As measured, unstrained PbTiO3 (P4mm) has a volume of 12.67 Å³/atom (158 K, diffraction). Calculations on tetragonal PbTiO$_3$ (P4mm) (uniaxial strain ε = +0.75% along [110]) with DFT-PBE yield a mean atomic volume of 14.0 Å3/atom.

Calculations on CoNi$_3$Si$_4$ (R3) (+2% [0001] uniaxial strain, lateral dimensions fixed) with rev-vdW-DF2 yield a theoretical bandgap of 0.00 eV.

Calculations on ordered Hf$_{0.5}$Zr$_{0.5}$N (P$\bar{6}$m2) (uniaxial strain ε = -1.6% along [1$\bar{1}$00]) with DFT-PBEsol yield an average transverse strain of 0.358 %.

With PET-OMat-S (machine-learned potential), we obtain for ordered WGe$_{0.5}$Si$_{1.5}$ (Amm2) (biaxially strained by +1.6% in the (001) plane) a strain-induced change in total energy of 9.275 meV/atom and a mean in-plane stress (negative in compression) of 6.515 GPa.

Calculations on MnFeNi$_2$P$_2$ (Pmn2$_1$) (biaxially strained by +1% in the (001) plane) with DFT-PBEsol yield a distance from manganese to the furthest atom in its first coordination sphere of 2.366 angstrom and an out-of-plane strain normal to (001) of -0.830 %.

With DFT-PBE, we obtain for Y$_2$Zr$_3$Al$_3$ (Amm2) (biaxially strained by +1% in the (010) plane) a distance from aluminum to the furthest atom in its first coordination sphere of 3.405 angstrom and an out-of-plane strain normal to (010) of -1.282 %.

Measurements on unstrained SiC (β (cubic, diamond-type), F-43m) find a band gap of 2.2 eV. With PBE0, we obtain for 3C-SiC (F$\bar{4}$3m) (uniaxial strain ε = -2.4% along [001]) a theoretical bandgap of 2.72 eV.

With DFT (LDA), we obtain for RuTaO$_4$ (Cmmm) a formation energy from the elements of -2.23 eV per atom.

With DFT-PBE, we obtain for FeCoNi$_2$ (Pmm2) (uniaxial strain ε = -1% along [001]) a mean atomic volume of 11.1 Å3/atom.

With SevenNet-0 (machine-learned potential), we obtain for RuCoNiSi$_6$ (I4mm) a bulk modulus B$_0$ of 155 GPa.

With MACE-MPA-0 (machine-learned potential), we obtain for Pt$_2$HgCoO$_4$ (P2/m) (remark: without LO-TO splitting) a maximum zone-center phonon frequency (no LO-TO splitting) of 546 cm⁻¹.

With DFT-PBE, we obtain for Re$_3$Ir (I4/mmm) a density of states within about 0.2 eV of the Fermi energy of 0.751 states/eV per atom and an average electron speed at the Fermi level of 5.658 10⁵ m/s.

Calculations on Sr$_2$HfPbO$_6$ (Fm$\bar{3}$m) with hybrid DFT (HSE06) yield a theoretical lowest direct band-gap energy E$_{dir}$ of 3.850 eV.

Calculations on YSc$_2$N$_3$ (P$\bar{3}$m1) (biaxially strained by -2% in the (10$\bar{1}$0) plane) with DFT-PBEsol yield a lattice constant c of 7.815 angstrom, a D$_{calc}$ of 5.159 g/cm^3, an average nearest-neighbour interatomic distance of 2.252 angstrom, a shortest Y–neighbor distance in the first coordination shell of 2.337 angstrom, a distance from yttrium to the furthest atom in its first coordination sphere of 2.357 angstrom and an out-of-plane strain normal to (10$\bar{1}$0) of 1.060 %.

With revTPSS, we obtain for HfSn2SiO8 (Cmmm) (+3% biaxial strain in the (001) plane) a directionally averaged hole effective mass (harmonic mean) of 1.905 m₀, a strain-induced change in total energy of 19.29 meV/atom and a mean in-plane stress (negative in compression) of 9.397 GPa.

Calculations on IrCo (R-3m) with MACE-MPA-0 (machine-learned potential) yield a mean atomic volume of 13.0 Å3/atom.

Measurements on TaN (P6/mmm) find a volume of 11.31 Å³/atom (diffraction). Calculations on TaN (P63mc) with PET-MAD-S 1.6 (machine-learned potential) yield a mean atomic volume of 12.9 Å3/atom.

Calculations on L12 ScPd$_3$ with SevenNet-0 (machine-learned potential) yield a Voigt–Reuss–Hill shear modulus of 39.95 GPa, a modulus of elasticity (Hill average) of 109.6 GPa, a stiffness matrix element C11 of 184.2 GPa, a stiffness matrix element C12 of 122.0 GPa, a stiffness matrix element C44 of 47.21 GPa and a ν$_H$ of 0.372.

When unstrained LaLuO3 (perovskite, Pnma) is measured, the optical gap is 5.6 eV. With PBE+D3, we obtain for LaLuO$_3$ (C2/m) (uniaxial strain ε = +0.75% along [010]) a theoretical lowest direct band-gap energy E$_{dir}$ of 4.034 eV.

With DFT (LDA), we obtain for Hf$_4$Zr$_3$Mn (Pmm2) (+2.25% [001]/[010] shear strain) a magnetic moment per atom of 0.42 Bohr magnetons per atom.

With MACE-MPA-0 (machine-learned potential), we obtain for NiAgGa$_2$ (Amm2) a lowest ω$_{opt}$(Γ) (< 0 if imaginary) of 38.95 cm⁻¹.

With DFT-PBE, we obtain for ordered FeGe$_{0.5}$Si$_{0.5}$ (P2$_1$) a theoretical bandgap of 0.00 eV.

With PBE+U, we obtain for sigma-Ni2P2O7 (P21/c) (+2% biaxial strain in the (001) plane, other dimensions held) (remark: not the ground state) a highest spin magnetic moment among all atomic sites of 1.761 μ_B.

Calculations on MgSiAs$_2$ (Pna2$_1$) (lattice parameters set to MgSiP$_2$ values) with DFT-PBEsol yield an average nearest-neighbour interatomic distance of 2.336 angstrom and a ⟨d⟩ from the As site to its 4 NNs of 2.398 angstrom.